DFT results

SnS2, sheet / hybrid DFT (HSE06) / calculated smallest valence-to-conduction band gap at the same k-point 2.640 eV
ZnCdSSe [P3m1], biaxially strained by +1.2% in the (0001) plane / DFT-PBE / calculated smallest valence-to-conduction band gap at the same k-point 1.079 eV [measured: Cd0.5Zn0.5S0.5Se0.5 (wurtzite, P63mc): band gap 2.45 eV (film, 300 K, optical transmission)]
ScInAl2O6 [P-3m1] / hybrid DFT (HSE06) / calculated smallest valence-to-conduction band gap at the same k-point 4.554 eV
W2S3Se [Cm], biaxially strained by +2% in the (100) plane / DFT (r2SCAN) / calculated smallest valence-to-conduction band gap at the same k-point 1.672 eV
PbH2 [Pnma] / DFT-PBE / calculated smallest valence-to-conduction band gap at the same k-point 1.560 eV
GaInN2 [R3m] / DFT (r2SCAN) / calculated smallest valence-to-conduction band gap at the same k-point 0.521 eV [measured: In0.5Ga0.5N (alloy, wurtzite, P63mc): band gap 1.75 eV (film, 295 K, optical absorption)]
HgCdSe2 [P-4m2] / B3LYP / calculated smallest valence-to-conduction band gap at the same k-point 0.792 eV
cubic perovskite AlYO3, 2.5 GPa / WC / calculated smallest valence-to-conduction band gap at the same k-point 3.426 eV
Zr2Br5Cl3 [P1], biaxially strained by +2.4% in the (010) plane / PBE0@PBE / calculated smallest valence-to-conduction band gap at the same k-point 5.088 eV
marcasite FeS2 [Pnnm] / GW (G₀W₀@PBE) (remark: doubtful: differences from other cells or methods may come from unequal k-meshes, smearings or other settings) / calculated smallest valence-to-conduction band gap at the same k-point 1.072 eV
Rb2Mg2SbBi [P4mm], cell parameters taken from K2Mg2SbBi / GW (G₀W₀@PBE) / calculated smallest valence-to-conduction band gap at the same k-point 1.353 eV
Al2GaInN4 [I-42m], [100], [001] shear strain component = +2.25% / PBE+D3(BJ) / calculated smallest valence-to-conduction band gap at the same k-point 1.851 eV
MgGe2SnO5 [P3m1] / r²SCAN+rVV10 (remark: doubtful: the gap is so narrow that the bands may be crossed or inverted) / calculated smallest valence-to-conduction band gap at the same k-point 0.371 eV
BN [P-6m2], [1-100], [0001] shear strain component = +0.75% / HSE03 / calculated smallest valence-to-conduction band gap at the same k-point 5.571 eV [measured: BN (hexagonal (h-BN), P63/mmc): smallest direct gap 6.4 eV (film, 300 K, photocurrent spectroscopy)]
MoSSe [P-6m2], biaxially strained by -0.75% in the (0001) plane / GFN1-xTB (tight binding) (remark: doubtful: it relaxed to a cell whose proportions differ from the given one's by over 8%) / calculated smallest valence-to-conduction band gap at the same k-point 0.641 eV
gamma-Y2Si2O7 [P21/c], -2.25% biaxial strain in the (001) plane / HSE06@PBE / calculated smallest valence-to-conduction band gap at the same k-point 6.977 eV
GaIn3Se2S2 [R3m], biaxially strained by +1.6% in the (0001) plane / PBEsol+D3(BJ) / calculated smallest valence-to-conduction band gap at the same k-point 0.337 eV
cubic HfO2 [Fm-3m] / DFT-PBE / calculated smallest valence-to-conduction band gap at the same k-point 3.763 eV [measured: HfO2 (phase not stated): smallest direct gap 5.9 eV]
SnTiCaPbO6 [F-43m], cell parameters taken from PbCaHfSnO6 / vdW-DF-C09 / calculated smallest valence-to-conduction band gap at the same k-point 2.382 eV
Ti4N4Cl3Br, sheet / r²SCAN+rVV10 / calculated smallest valence-to-conduction band gap at the same k-point 0.891 eV
hexagonal diamond (C), biaxially strained by +0.8% in the (0001) plane / DFT (r2SCAN) / calculated smallest valence-to-conduction band gap at the same k-point 5.097 eV [measured: unstrained C (diamond, Fd-3m): smallest direct gap 7.3 eV (Γ25'v to Γ15c)]
InSb3Te6 [R3m] / PBEsol0 (remark: doubtful: the step to a band edge, which was taken from another method's bands, may not hold here) / calculated smallest valence-to-conduction band gap at the same k-point 0.933 eV
W2ZnCdO8 [P2] / DFT-PBE / calculated smallest valence-to-conduction band gap at the same k-point 2.967 eV
argutite (GeO2) / hybrid DFT (HSE06) / calculated smallest valence-to-conduction band gap at the same k-point 3.654 eV [measured: band gap 4.68 eV (rutile, 10 K, optical absorption)]